When O substituting for F (O_F) in Li₃FeF₆ (lithium hexafluoroferrate) (P-31m) (with 5.56% oxygen) is calculated with LDA (remark: doubtful), the net spin magnetic moment per cell is 12 μ_B and the largest atomic spin magnetic moment is 4.090 μ_B.
We ran HSE03 on thortveitite-type magnesium pyroarsenate(110) surface (C2/m) (slab thickness = 15.5 Å) and found that its calculated VBM–CBM gap is 4.82 eV.
When the neutral Li interstitial (Liᵢ) in TaSiC₂ (P6₃mc) (cell size N_atoms = 32) is calculated with rSCAN, the DOS within ~0.4 eV of E_F is 0.327 states/eV per atom.
When an isolated sheet of Bi₂Te₂Se (R-3m) (1-layer) is calculated with HSE06@PBE, the IP is 5.66 eV.
When N substituting for O (N_O) (site 2 of 3) in Ta₂O₅ (tantalum pentoxide) (Cmmm) (with 5% nitrogen) is calculated with PBE (remark: doubtful), the calculated maximum gap around the Fermi energy is 1.294 eV. Experimentally, undoped Ta2O5 (phase not stated) has a band gap of 4.0 eV (approximate).
We ran revPBE on WC (tungsten carbide) (F-43m) and found that its DOS within ~0.4 eV of E_F is 0.557 states/eV per atom.
We ran PBE on GaScMgO₄(11-20) surface (R3m) (slab thickness = 4.9 Å) and found that its calculated VBM–CBM gap is 3.16 eV.
We ran PBE on a neutral O vacancy (V_O) (site 2 of 3) in α-SnBaP₂O₈ (36-atom cell, chemical potentials of the pure elements) and found that its formation energy E_f is 3.73 eV.
We ran PBE on a neutral P interstitial in Cu3PS4 (Pmn21) (32-atom cell) and found that its calculated maximum gap around the Fermi energy is 0.258 eV and its calculated energy gap between occupied and unoccupied states is 0.042 eV.
When a neutral In interstitial in In2GeSiO7 (Cm) (33-atom cell, from the pure elements) is calculated with MACE-MPA-0 (machine-learned potential), the formation energy E_f is 2.63 eV.
When hexagonal cadmium telluride(11-20) surface (slab thickness = 11.7 Å) is calculated with PBE+D3(BJ), the calculated VBM–CBM gap is 1.46 eV. Measurements on CdTe (wurtzite, P63mc) find a band gap of 1.53 eV (nanostructure, micro-photoluminescence).
When CoRh (P6₃/mmc) is calculated with PBEsol, the cell volume per atom is 12.2 A^3/atom.
We ran PBE0@PBE on InGaO₃(0001) surface (R-3) (slab thickness = 18.8 Å) and found that its calculated direct gap E_g,dir is 4.027 eV. Measurements on bulk InGaO3 (β-Ga2O3 type, C2/m) find a band gap of 3.3 eV (approximate).
We ran PBE on the (101) surface plane of TiSb₂ (titanium diantimonide) (I4/mcm) (slab thickness = 6.6 Å) and found that its work function is 4.35 eV.
We ran PBEsol on PbSnBa₂O₆(100) surface (I4/m) (slab thickness = 8.9 Å) and found that its IP is 5.93 eV.
We ran PBE on S substituting for N (S_N) (site 3 of 5) in ordered W₀.₈Mo₀.₂N (Amm2) (with 20% sulfur) and found that its a-axis lattice constant is 2.901 Å, its unit-cell edge length b is 2.918 Å, its cell parameter along the c axis is 27.37 Å, its average nearest-neighbor distance at the 6-coordinate dopant site is 2.622 Å and its relative change in mean atomic volume is 12.01 %.
We ran LDA on GeSiN₂O(001) surface (P2₁) (slab thickness = 19.2 Å) and found that its calculated VBM–CBM gap is 2.83 eV.
We ran r2SCAN on the neutral O interstitial (Oᵢ) in Al₂Ga₂N₂AsP (P2) (cell size N_atoms = 32) (remark: doubtful) and found that its DOS within ~0.4 eV of E_F is 0.076 states/eV per atom.
We ran EAM (force field) on PdCoFe₂ (P4/mmm) and found that its modulus of rigidity (Hill average) is 39.50 GPa, its Young's modulus E in the Hill approximation is 109.4 GPa, its C11 is 224.1 GPa, its C12 is 126.7 GPa, its C13 is 158.8 GPa and its C33 is 153.8 GPa.
We ran rev-vdW-DF2 on NiPdSi₄(11-20) surface (R-3m) (slab thickness = 7.9 Å) and found that its work function is 4.75 eV.
We ran RPBE on ScTaGe4 (F222) and found that its DOS within ~0.2 eV of E_F is 0.345 states/eV per atom.
We ran PBEsol on In2GaPAs2 (P3m1) (remark: without LO-TO splitting) and found that its ω_max(Γ) is 315 cm^-1.
When WGeSi (I4mm) is calculated with PBE, the bulk modulus K is 195 GPa.
We ran PBEsol on B substituting for O (B_O) (4-fold site) in Nb₄KO₅F (P4/mmm) (with 20% boron) and found that its DOS within ~0.4 eV of E_F is 0.436 states/eV per atom.
We ran PBEsol on FeB-type HfSi (Pnma) and found that its a-axis lattice constant is 6.830 Å, its unit-cell edge length b is 3.761 Å and its cell parameter along the c axis is 5.204 Å. In the lab, it shows a = 6.889, b = 3.772, c = 5.223 Å (diffraction, on the paper's own axes).
We ran r2SCAN on wurtzite gallium phosphide (P6₃mc) and found that its cell volume per atom is 20.3 A^3/atom. Experiment gives GaP (F-43m) a volume of 20.24 Å³/atom (diffraction).
When 3R-tantalum disulfide is calculated with LDA, the DOS within ~0.2 eV of E_F is 0.744 states/eV per atom and the mean Fermi speed is 2.777 10⁵ m/s.
When ordered Na₀.₂₅Li₀.₇₅H₂OCl (C2/m) is calculated with PBE, the ΔE_f is -1.36 eV per atom.
We ran BLYP on A15 vanadium-gallium (Pm-3n) (remark: doubtful: it includes the strain energy of another functional's geometry) and found that its ΔE_f is -0.10 eV per atom.
When the (100) surface plane of AlTaO₄ (aluminum tantalate) (C2/m) (slab thickness = 11.6 Å) is calculated with HSE06@PBE, the IP is 8.89 eV.
When Ni₂CoSi₆ (Fmmm) is calculated with PBEsol, the cell volume per atom is 12.7 A^3/atom.
We ran r2SCAN on the (100) surface of MnP-type CrP (Pnma) (7.9 Å film) (remark: doubtful: it includes the strain energy of another functional's geometry) and found that its specific surface energy is 2.72 J/m^2.